BeGeO3 (R-3c, No. 167), (10-14) surface plane by DFT-r2SCAN => surface energy 1.16 J/m²
Mo36Se43 (P3, No. 143) by DFT-r2SCAN => calculated density 5.91 g/cm³, energy relative to competing phases 70 meV/atom, cohesive energy Ec 4.48 eV/atom, DOS(EF) 0.46 per eV per atom
Ni3Pt (P63/mmc, No. 194) by DFT-r2SCAN => rigidity modulus 81 GPa, tensile modulus 214 GPa
AgIrO3 (F-43m, No. 216) by DFT-r2SCAN (remark: the magnetic order is undecided) => magnetic moment 0.11 μ_B/atom
BaSc3Bi (I4/mmm) by a learned potential, on a structure that the potential relaxed and DFT didn't => MLIP-relaxed volume (no DFT relaxation) 30.30 Å3/atom, E_f (MLIP energy and geometry, not DFT-relaxed) -0.447 eV/atom, ML-potential decomposition energy (negative if stable, structure relaxed by the potential and not by DFT) 46 meV/atom
NiPt2Th3 (Cmcm, No. 63), (311) surface plane, non-spin-polarized by DFT-r2SCAN => surface energy 1.14 J/m²
GaTi3 (I4/mmm, No. 139), (001) surface plane by DFT-r2SCAN => surface energy 1.86 J/m²
Al6Ga5Li11Mg2O24 (C2/m, No. 12) by DFT-r2SCAN => rigidity modulus 105 GPa, tensile modulus 256 GPa
Ir15La16O48Tb (P-1, No. 2), (01-1) surface plane by DFT-r2SCAN => surface energy 1.42 J/m²
GeSiZr6 (Amm2, No. 38) by DFT-r2SCAN => calculated density 6.37 g/cm³, energy relative to competing phases 65 meV/atom, cohesive energy Ec 5.88 eV/atom, DOS(EF) 0.85 per eV per atom
As6Mg4PtRh6 (Im-3m, No. 229), (100) surface plane by DFT-r2SCAN => surface energy 1.35 J/m²
O11Ti6 (C2/m, No. 12) by DFT-r2SCAN => calculated density 3.80 g/cm³, energy relative to competing phases 16 meV/atom, cohesive energy Ec 6.76 eV/atom, DOS(EF) 0.20 per eV per atom [lab value: O11Ti6 (P-1): cohesive energy 6.5652 eV per atom (0 K)]
As2C2Hf3 (P-3m1, No. 164), (0001) surface plane by DFT-r2SCAN => work function Φ 5.21 eV
CuGaSeTe (I212121, No. 24) by r2SCAN+rVV10 => calculated direct band gap 0.62 eV [lab value: CuGaSeTe (I-42d): band gap 1.5 eV (film, optical transmittance and reflectance)]
Mg2HgZnS4 (I-42m) by DFT-r2SCAN => atomic volume 22.5 Å3/atom
CuOsO4 (I41md) by DFT-r2SCAN => formation enthalpy -0.95 eV/atom
Cu2Ni2SeTe5 (Pmmn, No. 59) by DFT-r2SCAN => max. atomic moment 0.75 μB, Js 0.00 T, abs(P(EF)) 0.00 %, E(lowest non-FM order) − E(FM) -18 meV per magnetic atom
cubic pyrochlore AgO3Sb by r2SCAN, harmonic => r2SCAN frequency of the lowest optical mode at Γ (negative values denote imaginary frequencies) -39 cm-1, maximum Γ-point phonon frequency ω_max (r²SCAN, no non-analytic term correction) 824 cm-1, lowest cell-doubling phonon frequency (r2SCAN, negative if imaginary) -32 cm-1, largest imaginary phonon frequency (r2SCAN, given as negative, 0 if none) -39 cm-1, highest r2SCAN phonon frequency 845 cm-1
Al3C3Nd (P63/mmc, No. 194), (10-10) surface plane by DFT-r2SCAN => work function Φ 3.60 eV
Al6Mg4O12S (I-43m, No. 217) by DFT-r2SCAN => magnetic moment 0.00 μ_B/atom
B10Hf7N2 (R-3m, No. 166) by DFT-r2SCAN => formation enthalpy -1.24 eV/atom
Bi2Ca3S4Sc3 (P-3m1, No. 164), (01-14) surface plane by DFT-r2SCAN => surface energy 0.49 J/m²
Sr3Cu2Mo4O16 (P-1) by DFT-HSE06 => magnetic moment 0.00 μ_B/atom
HgK3O12Ru4 (R3, No. 146) by DFT-r2SCAN => formation enthalpy -1.22 eV/atom